DFT results

rigid-ion Morse (force field) run on TiZrNiCoO₆ (R3, No. 146) finished: C44 = 49.98 GPa, highest Γ-point phonon frequency of the simulation cell = 793.0 cm⁻¹, formation energy referenced to the R3 phases of CoNiTi₂O₆ and CoNiZr₂O₆ = 2.561 meV per atom, Poisson's ratio ν_H in the Hill approximation = 0.308, isotropic aggregate V_P = 6.842 km s⁻¹, shear sound speed (polycrystalline) = 3.606 km s⁻¹
PBE+D3(BJ) run on Pb₃MgI₈ (P2/m, No. 10) finished: average volume per atom = 39.8 Å³/atom
LDA run on 2H-germanium, (101̄1) facet, 17.1 Å film, hydrogen-capped (remark: doubtful: it includes the strain energy of another functional's geometry) finished: surface formation energy with respect to the bulk and H₂ molecules = 0.213 J/m^2
PBE+U run on BiNbLi₂O₆ (R3, No. 146), titanium dopant on a bismuth site, 1 in 4 (remark: doubtful) finished: total spin moment m_s of the cell = 0.998 Bohr magnetons
PBE run on Al₁₂Ta, film with its surfaces parallel to the (001) planes, about 8 Å thick (remark: doubtful) finished: density of states N(E) averaged over approximately E_F ± 0.2 eV = 0.404 states/eV per atom
PBEsol run on NiPtGeSi (Pmc2₁, No. 26), (010) facet, 5.9 Å film finished: density of states N(E) averaged over approximately E_F ± 0.2 eV = 0.627 states/eV per atom
PBEsol run on Zn4S2SeTe (Pm) finished: direction-averaged hole mass m_h (harmonic mean) = 0.274 m_e
PBEsol run on AlInO₃ (R3c, No. 161), (112̄0) facet, 5.2 Å film finished: ionization energy = 6.46 eV
r2SCAN+D4 run on AlIn2GaP4 (Pm) finished: calculated largest spacing between adjacent energy levels near the Fermi level = 1.597 eV, calculated energy gap between occupied and unoccupied states = 1.597 eV; vs experimental value: Al0.25Ga0.25In0.5P (alloy, F-43m): band gap = 2.25 eV (disordered alloy, at direct-indirect crossover composition)
PET-OMAD-S (machine-learned potential) run on stannite Cu2HgSiTe4 (I-42m), neutral Si-on-Cu antisite, 32-atom cell, from the pure elements finished: formation energy E_f = 2.11 eV
PET-OMat-S (machine-learned potential) run on SnGeSb2Te5 (Cm), Br substituting for Te (site 2 of 5), 1 in 20 finished: ΔE_sub = -0.88 eV
PET-MAD-S 1.6 (machine-learned potential) run on PdPtSi₂ (Pmn2₁, No. 31), (100) facet, 5.3 Å film finished: γ_surf = 1.51 J/m^2
PBEsol run on InAuTe₂ (R3m, No. 160) finished: density of states N(E) averaged over approximately E_F ± 0.4 eV = 0.217 states/eV per atom
WC run on ZnCd₂S₂Se (Imm2, No. 44), (100) facet, 8.1 Å film (remark: doubtful: it includes the strain energy of another functional's geometry) finished: γ_surf = 0.45 J/m^2
PBE run on Si₂CGe (P3m1, No. 156), (112̄0) facet, 3.5 Å film finished: γ_surf = 0.31 J/m^2
r2SCAN run on cubic germanium telluride finished: density of states N(E) averaged over approximately E_F ± 0.4 eV = 0.140 states/eV per atom
PET-OMAD-S (machine-learned potential) run on Zn₃SeTe₂ (P3m1, No. 156) finished: lowest ω_opt(Γ) (< 0 if imaginary) = 38.25 cm⁻¹
PBE run on cubic strontium fluoride, (110) facet, 10.2 Å film finished: ionization energy = 6.43 eV; vs experimental value: SrF2 (Fm-3m): ionisation energy = 10.96 eV (printed as work function, counted from valence band top)
PBE run on ordered WGe₀.₅Si₁.₅ (Amm2, No. 38) finished: average volume per atom = 14.1 Å³/atom
r2SCAN run on KO₃Cl, film with its surfaces parallel to the (010) planes, about 11 Å thick finished: calculated lowest direct bandgap = 5.662 eV
r2SCAN run on 2H-tungsten diselenide, neutral oxygen at an interstitial site, 24-atom cell finished: calculated largest spacing between adjacent energy levels near the Fermi level = 0.921 eV, calculated energy gap between occupied and unoccupied states = 0.921 eV; vs experimental value: WSe2 (P63/mmc): band gap = 1.2 eV (n-type)
r2SCAN run on SiC (silicon carbide) (Pm, No. 6) finished: calculated band gap = 0.00 eV; vs experimental value: SiC (4H, P63mc): band gap = 3.26 eV (indirect)
rev-vdW-DF2 run on Ta₂ZrC₃ (Pmmn, No. 59), (010) facet, 4.6 Å film (remark: doubtful: it includes the strain energy of another functional's geometry) finished: γ_surf = 2.15 J/m^2
PBEsol run on PdNiGeSi (Pmm2) finished: density of states N(E) averaged over approximately E_F ± 0.2 eV = 0.293 states/eV per atom, ⟨v_F⟩ = 6.492 10⁵ m/s, polycrystalline shear modulus in the Voigt-Reuss-Hill approximation = 44.14 GPa, E_VRH = 121.4 GPa, Poisson's ratio ν_H in the Hill approximation = 0.376, isotropic aggregate V_P = 5.188 km s⁻¹
PBE+D3 run on BiTl₂K (Fm3̄m, No. 225), (110) facet, 5.8 Å film (remark: doubtful: it includes the strain energy of another functional's geometry) finished: γ_surf = 0.32 J/m^2
r2SCAN+rVV10 run on 3R-tungsten disulfide, 2D sheet, 2 layers (remark: doubtful) finished: ionization energy = 5.39 eV; vs experimental value: WS2 (R3m): ionisation energy = 5.74 eV (film, 1 layer)
LDA run on Sn4GeS3Te2 (R3m), (010) surface, 6.2 Å film finished: ionization energy = 4.79 eV
r2SCAN run on Al₄GaIn₅P₄As₆ (Pm, No. 6) finished: m_e* = 0.10 m_e
optB88-vdW run on Co₂FeVN (Pmmm, No. 47) finished: total magnetic moment per atom = 0.56 Bohr magnetons per atom
PBE run on SrCo2As2 (I4/mmm), (101) surface, 3.8 Å film finished: γ_surf = 0.89 J/m^2
HSE06@PBE run on Zn₂MgS₂Se (I4̄m2, No. 119), (100) facet, 6.0 Å film finished: calculated band gap = 3.16 eV
PBEsol run on LaSi₂TaO₈ (I4̄m2, No. 119), (100) facet, 6.9 Å film finished: average nearest-neighbor distance ⟨d_NN⟩ = 1.730 Å, film thickness measured between the outermost atomic centers = 6.021 Å, shortest interatomic distance = 1.579 Å